Mg<sub>2</sub>ZrTiO<sub>6</sub> in R3, +1.2% (11-20) biaxial strain by GW (G0W0@PBEsol) → calculated direct band gap 5.789 eV
Ir<sub>2</sub>SbAsS<sub>2</sub> in P2<sub>1</sub>, applied [100]–[010] shear of +2.25% by HSE → calculated direct band gap 2.371 eV, directionally averaged hole effective mass (harmonic mean) 0.436 m0, total energy per atom referenced to zero strain 2.583 meV per atom, shear component of the stress tensor 2.131 GPa
phenanthrene (C<sub>14</sub>H<sub>10</sub>), at 3 GPa by LDA → calculated direct band gap 2.556 eV
InSiS<sub>3</sub> in P-31m, uniaxial [1-100] strain of +1% by DD-r2SCANH → calculated direct band gap 3.266 eV
In<sub>5</sub>GaSb<sub>6</sub> in C222 by HSE → calculated direct band gap 0.304 eV
BiGaSeO<sub>6</sub> in P312 by SCAN+rVV10 → calculated direct band gap 1.918 eV
K4Na2SbBi in P-6m2 by evGW0@r2SCAN → calculated direct band gap 0.902 eV
Si<sub>2</sub>H<sub>2</sub>Cl<sub>4</sub> in P2<sub>1</sub>/c, at 3 GPa by HISS → calculated direct band gap 6.354 eV
Ba<sub>2</sub>CaMgCd<sub>2</sub>Bi<sub>2</sub>As<sub>2</sub> in Cm by LDA (remark: doubtful: the gap is so narrow that the bands may be crossed or inverted) → calculated direct band gap 0.033 eV
TiO<sub>2</sub> in P6<sub>3</sub>/mmc, at 6 GPa by GFN1-xTB (tight binding) → calculated direct band gap 3.302 eV [experiment: TiO2 (anatase, I41/amd) at ambient pressure: smallest direct gap = 3.5 eV]
tetragonal CaTiO<sub>3</sub> perovskite, applied [100]–[001] shear of +2.25% by SCAN+rVV10 → calculated direct band gap 2.755 eV [experiment: unstrained CaTiO3 (orthorhombic perovskite, Pnma): smallest direct gap = 3.5 eV (Gamma-Gamma, approximate)]
FeGa3 in P42/mnm, +1.5% uniaxial strain along [100], other dimensions held by HSE → calculated direct band gap 1.537 eV, total energy per atom referenced to zero strain 2.199 meV per atom, longitudinal stress in uniaxial tension (+) or compression (−) 3.316 GPa
Ag<sub>2</sub>SiS<sub>3</sub> in P2<sub>1</sub>/c, uniaxial [010] strain of +1% by ωB97X → calculated direct band gap 7.482 eV
Zn2GeO4 in I-42d, at 2.5 GPa by BLYP → calculated direct band gap 2.292 eV [experiment: Zn2GeO4 (R-3) at ambient pressure: band gap = 4.4 eV (powder, diffuse reflectance)]
AsCl<sub>3</sub> in R-3, at 3 GPa by evGW0@r2SCAN → calculated direct band gap 5.894 eV
CdTe in P42/mnm by HSE → calculated direct band gap 1.630 eV, directionally averaged hole effective mass (harmonic mean) 0.320 m0 [experiment: CdTe (F-43m): band gap = 1.5 eV (bulk), hole mass = 0.72 mₑ (of the heavy hole)]
RbSbSeTe in R3m by B3PW91 → calculated direct band gap 2.247 eV
KLiMoO<sub>4</sub> in I-4, in the KLiCrO<sub>4</sub> lattice by rSCAN → calculated direct band gap 5.183 eV
InLuGe2O7 in C2/m by HSE → calculated direct band gap 4.702 eV, median optical transition energy 11.43 eV
Ga<sub>2</sub>Al<sub>2</sub>B<sub>3</sub>As<sub>7</sub> in R3m by r²SCAN → calculated direct band gap 0.389 eV
rhodochrosite (manganese carbonate), uniaxially strained by +2% along [0001] by r²SCAN → calculated direct band gap 3.513 eV
Sn<sub>2</sub>Ge<sub>3</sub>Se<sub>3</sub>Te<sub>2</sub> in R-3m by HSE → calculated direct band gap 0.201 eV
GeCl3 in R-3, at 2 GPa by rev-vdW-DF2 → calculated direct band gap 3.366 eV
Pb<sub>2</sub>SnHg<sub>2</sub>S<sub>5</sub> in R3m by HSE → calculated direct band gap 0.839 eV